Computed values

When Ti3La4O8S4 [C2, monoclinic] is calculated with r²SCAN, the La 5d electron count per atom (filled states) is 1.4, the normalized first moment of the occupied La 5d projected density of states about the VBM is -3.11 eV, the La 4f electron count per atom (filled states) is 0.2, the normalized first moment of the occupied La 4f projected density of states about the VBM is -1.98 eV, the Ti 3d electron count per atom (filled states) is 2.1 and the normalized first moment of the occupied Ti 3d projected density of states about the VBM is -3.87 eV. We ran r2SCAN+rVV10 on Bi2Ba3Se6 [C2/m, monoclinic] and found that its shear elastic modulus is 17.3 GPa, its elastic modulus (E) is 45.7 GPa, its Poisson's ratio σ is 0.32, its ρ_calc is 5.99 g/cm³, its bulk modulus of elasticity is 42.1 GPa and its universal elastic anisotropy (A_U) is 0.78. We ran GW (G₀W₀@r2SCAN) on BiGeTe3 [P-31m, trigonal] and found that its calculated energy band gap is 0.81 eV. When MnAg2F6 [C2/m, monoclinic] is calculated with r2SCAN+U, the 300 K effective density of valence-band states N_V is 2.1e+20 cm^-3, the splitting between the top valence band and the next same-spin band is 0.11 eV and the absolute energy difference between the majority- and minority-spin VBMs is 0.11 eV. When CaMgZn [P4/nmm] is calculated with r²SCAN, the electric field gradient V_zz at Ca is 0.51 ×10²¹ V/m², the electric field gradient asymmetry η at the calcium nucleus is 0.00, the Ca quadrupolar coupling magnitude is 0.504 MHz, the highest Ca NQR frequency is 0.108 MHz, the electric field gradient V_zz at Mg is -0.14 ×10²¹ V/m² and the electric field gradient asymmetry η at the magnesium nucleus is 0.00. When Ir6ZnGa5 [Immm] is calculated with r²SCAN, the first-neighbor distance r(Ir–Ga) is 2.59 Å and the first-neighbor distance r(Ir–Zn) is 2.63 Å. When Rh2TiSc [P4/mmm, tetragonal] is calculated with r²SCAN, the V/N is 15.6 Å3/atom. We ran r2SCAN+rVV10 on La4PTe2S [P2/m, monoclinic] and found that its bulk modulus B is 69 GPa. We ran r2SCAN+U on FeCu2F9 [P-3m1, trigonal] and found that its bulk modulus B is 116 GPa. When HgTlRb2Cl5 [Cmcm, orthorhombic] is calculated with r2SCAN+rVV10, the normalized first moment of the occupied Hg 5d projected density of states about the VBM is -5.88 eV, the Cl 3p electron count per atom (filled states) is 5.6 and the normalized first moment of the occupied Cl 3p projected density of states about the VBM is -2.19 eV. We ran r²SCAN on CuPtYCa [F-43m, cubic] and found that its unscreened free-electron (Drude) plasma energy is 5.71 eV, its lowest bulk plasmon energy is 10.71 eV, its negative of the ratio of the real to the imaginary part of the permittivity at 633 nm is 0.44, its α_s (opaque sample) is 38 %, its VLT (10 nm film) is 49 % and its ⟨ε_2^inter⟩ (800–2500 nm) is 18. When TlCs [Fddd, orthorhombic] is calculated with r²SCAN, the mean Bader effective charge Q_B of Cs is 0.64 e and the mean Bader effective charge Q_B of Tl is -0.64 e. When Pt3MgBa2Ge4 [P-4m2, tetragonal] is calculated with r²SCAN, the V/N is 21.5 Å3/atom. When ZnH2SBr2 [Cmc2_1, orthorhombic] is calculated with r2SCAN+rVV10, the first-neighbor distance r(H–S) is 1.39 Å, the first-neighbor distance r(H–Br) is 2.29 Å and the first-neighbor distance r(Zn–Br) is 2.31 Å. We ran r²SCAN on CuSbS2 [Cc] and found that its energy above the convex hull is 35 meV per atom, its atomisation energy per atom is 3.38 eV per atom, its ρ_calc is 4.80 g/cm³ and its E_form (SOC) is -0.285 eV per atom. Experimentally, CuSbS2 (Pnma) has a formation enthalpy of -127 kJ/mol (at 298 K, by electromotive force measurements). Experimentally, CuSbS2 (orthorhombic, Pnma) has a density of 4.98 g/cm³. When InCu4Mn [P6_3mc, hexagonal] is calculated with r²SCAN, the elastic stiffness constant C11 is 191 GPa, the elastic stiffness constant C12 is 95.5 GPa, the elastic stiffness constant C13 is 87.1 GPa, the elastic stiffness constant C33 is 220 GPa and the elastic stiffness constant C44 is 39.1 GPa. When C13H11CoNO6 [P-1] is calculated with r2SCAN+rVV10, the N 2p electron count per atom (filled states) is 3.5, the normalized first moment of the occupied N 2p projected density of states about the VBM is -5.37 eV, the H 1s electron count per atom (filled states) is 0.5, the normalized first moment of the occupied H 1s projected density of states about the VBM is -7.05 eV, the Co 3d electron count per atom (filled states) is 7.2 and the normalized first moment of the occupied Co 3d projected density of states about the VBM is -1.84 eV. We ran r²SCAN on the 119Sn Mössbauer spectrum of NbIrSn [F-43m] and found that its isomer shift (IS) at the Sn site relative to CaSnO3 or SnO2 is 1.36 mm/s and its Sn Mössbauer ΔE_Q is 0.00 mm/s. We ran r²SCAN on Al3Ni5Si2 [Cmcm, orthorhombic] and found that its hyperbolic bandwidth is 0.00 eV and its ⟨ε_2^inter⟩ (800–2500 nm) is 29. We ran r²SCAN on K4CaPu3O12 [Im-3m] and found that its magnitude of the Pu spin magnetic moment with spin-orbit coupling is 1.79 Bohr magnetons and its spin contribution to the total magnetic moment with SOC is 5.65 μB per formula unit. We ran r²SCAN on Na3Ir(NO2)6 [R-3m] and found that its ∂E_g/∂p is -21.3 meV/GPa, its calculated volume deformation potential of the band gap a_V is 0.81 eV, its calculated direct-gap volume deformation potential a_V is 0.79 eV and its bulk modulus of elasticity is 38.1 GPa. When Pd3Mg5 [P-62m, hexagonal] is calculated with r²SCAN, the enthalpy of formation is -0.54 eV per atom. We ran r²SCAN on RhRuHfSc [P4mm, tetragonal] and found that its mean Bader effective charge Q_B of Sc is 1.56 e, its mean Bader effective charge Q_B of Hf is 1.61 e, its mean Bader effective charge Q_B of Ru is -1.61 e and its mean Bader effective charge Q_B of Rh is -1.55 e. We ran r²SCAN on Al3Zn2Mg [Immm, orthorhombic] and found that its Zn 3d contribution to N(E_F) in states per eV per Zn atom is 0.013 and its Al 3p contribution to N(E_F) in states per eV per Al atom is 0.30.